## β-WB in Cmcm, +1.2% uniaxial strain along [010]
r²SCAN results
lattice constant a: 3.150 Å
lattice constant b: 8.559 Å
lattice constant c: 3.082 Å
density: 15.56 g/cm³
mean distance to the nearest neighbour: 2.087 Å
shortest distance from B to its first shell of neighbours: 1.857 Å
experimental value: WB (oC8, Cmcm): a = 3.19 Å (on the paper's own axes); unstrained WB (β, Cmcm): density = 16 g/cm³

## SrCo2CuO4 in P4/mmm
SevenNet-l3i5 (machine-learned potential) results
bulk modulus: 73 GPa

## BaSrBiF in P4/nmm
r2SCAN+D4 results
lowest optical phonon at the zone centre (negative if imaginary): 31.98 cm⁻¹

## NaCoF6 in R-3
r2SCAN+rVV10 results
energy of formation: -2.02 eV/atom

## cadmium silicon diphosphide (CdSiP2) in I-42d, (001) in-plane biaxial strain of -1.5%
r²SCAN results
remark: without LO-TO splitting
top optical phonon: 486 cm-1

## SnGe4Se4Te in R3m
rVV10 results
volume: 26.4 Å³/atom

## ZrIn2ZnN4 in I-4
HSE results
density: 6.302 g/cm³
mean distance to the nearest neighbour: 2.092 Å
lattice constant a: 4.902 Å
lattice constant c: 9.699 Å
mean distance from the In site to its 4 nearest neighbours: 2.156 Å

## InTi2C in P6_3/mmc
PET-OMat-S (machine-learned potential) results
volume: 15.2 Å³/atom

## indium orthophosphate (InPO4) in I4_1/amd
LDA results
bulk modulus: 173 GPa
experimental value: InPO4 (Cmcm): bulk modulus = 97 GPa (powder, synchrotron XRD in a diamond anvil cell)

## NbWTa2P4 in P-6m2
vdW-DF2 results
volume: 16.7 Å³/atom

## TaLi3Se2Te2 in Cmm2, ε_[010] = +0.75%, uniaxial
GGA-PBEsol results
energy relative to the unstrained cell: 0.059 meV/atom
uniaxial stress, positive in tension: 0.079 GPa

## Sc2MgO4 in R3m
GGA-PBEsol results
hole mass (harmonic mean over directions): 3.435 m_e
shear modulus (Hill average): 67.98 GPa
Young's modulus (Hill average): 178.1 GPa
elastic constant C11: 273.6 GPa
elastic constant C12: 113.7 GPa

## Ga2IClBr4 in P1
PET-OMat-S+D3(BJ) (machine-learned potential) results
remark: without LO-TO splitting
top optical phonon: 252 cm-1

## Al6Cu2PtRu3 in I4mm
GGA-PBEsol results
bulk modulus: 184 GPa

## SnSi4O9 in C2, lattice fixed to that of SnGe4O9
GGA-PBEsol results
static permittivity: 16.7

## AlSiP in P3m1
r²SCAN results
energy of formation: -0.44 eV/atom